Simulation summary

Q: What does SevenNet-0+D3(BJ) (machine-learned potential) give for HfSe2 (space group P21/c, no. 14)?
A: The mean atomic volume is 22.2 Å^3/atom.

Task: estimate the HSE06 hybrid DFT result for Cs3F2Cl (space group P-3m1, no. 164).
Answer: lattice parameter along the a axis 4.481 angstrom, c 11.16 angstrom, mass density 4.039 g cm⁻³ and average nearest-neighbor distance 3.137 angstrom

Task: estimate the PET-MAD-S 1.6 (machine-learned potential) result for MgCdSe2 (space group P21/m).
Answer: mean atomic volume 24.7 Å^3/atom

Q: What does DFT-LDA give for α-Ti (space group P63/mmc) (+1% uniaxial strain along [0001])?
A: The mean atomic volume is 16.2 Å^3/atom.
Experimentally, unstrained Ti (P63/mmc) has a volume of 17.64 Å³/atom (diffraction).

Q: What does SevenNet-0 (machine-learned potential) give for Ruddlesden-Popper Rb3Cd2Cl7?
A: The bulk modulus is 22 GPa.

Task: estimate the DFT-LDA result for Ag2CdPbS2Se2 (space group Fmm2, no. 42) (shear strain of +1.2% between the [100] and [010] directions).
Answer: electronic density of states near the Fermi level (within about 0.2 eV) 0.284 states/eV per atom, energy difference ΔE with respect to the unstrained lattice 0.060 meV per atom and shear component of the stress tensor 0.063 GPa

Task: estimate the r²SCAN+SOC result for LaYPdGa (space group Amm2).
Answer: mean atomic volume 25.1 Å^3/atom

Q: What does DFT-LDA give for Al4As3Sb (space group P-4m2, no. 115) (remark: doubtful: it includes the strain energy of another functional's geometry)?
A: The ΔEf is -0.36 eV/atom.

Task: estimate the MACE-MPA-0 (machine-learned potential) result for ScMnCuPt (space group F-43m, no. 216).
Answer: ΔEf -0.48 eV/atom

Task: estimate the SevenNet-0 (machine-learned potential) result for TaWNb (space group Amm2, no. 38).
Answer: arithmetic mean of the Voigt and Reuss shear moduli 38.25 GPa, Young's modulus E in the Hill approximation 108.9 GPa, VRH Poisson's ratio 0.424, longitudinal sound speed in the polycrystalline material 4.460 km/s, aggregate shear-wave velocity VS 1.624 km/s and elastic-constant Debye temperature TD 211.6 K
Measurements on TaWNb (bcc, Im-3m) find a Young's modulus of 316.7 GPa (film, nanoindentation).

Q: What does HSE06 hybrid DFT give for Mg2C3 (space group C2/m) (+1.2% uniaxial strain along [001])?
A: The longest center-to-vertex distance in the C coordination polyhedron is 1.319 angstrom and the average Poisson strain is -0.419 %.

Task: estimate the BEEF-vdW result for Hg3Zn2Te5 (space group I-4m2, no. 119) (uniaxial strain ∥ [001]: -1.2%).
Answer: mean atomic volume 34.8 Å^3/atom